[r²SCAN] BaBi₃Pd₂ (space group R3̄m, No. 166), neutral carbon interstitial, 24-atom supercell, elemental reference states: energy of formation = 5.02 eV
[PBEsol] delafossite AgO₂Sc, (112̄0) surface plane, film 6.4 angstroms in thickness: surface formation energy = 1.04 J m⁻²
[r²SCAN] BaCu₂P₂ (space group P4/nmm, No. 129), (100) surface plane, film 4.2 angstroms in thickness: vacuum work function = 3.17 eV
[r²SCAN] AlP₃Sc₂ (space group C222, No. 21): hole effective mass mh* harmonically averaged over directions = 1.786 mₑ
[PBEsol] Ba₂InPd₃ (space group R3̄m, No. 166), neutral palladium-on-indium antisite, 24-atom supercell, elemental reference states: energy of formation = -0.54 eV
[PBEsol] L12 TaRh3 (space group Pm-3m), (111) surface, 13.3 Å film: theoretical electronic band gap = 0.00 eV
[HSE06] Ga₂Te₅ (space group I4/m, No. 87), scandium at the gallium position, substitution level 1/8: theoretical widest gap in the density of states around EF = 1.644 eV, theoretical E_gap (HOMO-LUMO) = 1.644 eV [measured: Ga2Te5 (I4/m): smallest direct gap 1.36 eV (film, optical absorption corrected for scattering)]
[r²SCAN] GeIr (space group Pnma, No. 62), (100) surface plane, film 5.6 angstroms in thickness: surface formation energy = 2.28 J m⁻²
[MACE-MPA-0+D3(BJ) (machine-learned potential)] In₂O₅Sn (space group Cmcm, No. 63) (remark: without LO-TO splitting): top zone-centre optical mode = 710 1/cm
[r²SCAN] NNi₂Si₂Sr (space group I4/mmm, No. 139), lanthanum at the strontium position, substitution level 1/5: a = 3.829 angstrom, unit-cell parameter c = 11.82 angstrom, average nearest-neighbor distance at the 4-coordinate dopant site = 2.673 angstrom, relative change in volume per atom = 0.049 %
[r²SCAN] fct FePt, nickel at the iron position, substitution level 1/16: near-Fermi-level density of states (DOS, window half-width ≈ 0.4 eV) = 0.597 states/eV per atom, spin polarization near the Fermi level = -54.05 %, total magnetic moment per cell = 54.85 μ_B, largest on-site spin moment = 3.352 μ_B
[r²SCAN] GeSi₅ (space group Pm, No. 6): theoretical widest gap in the density of states around EF = 0.564 eV, theoretical E_gap (HOMO-LUMO) = 0.564 eV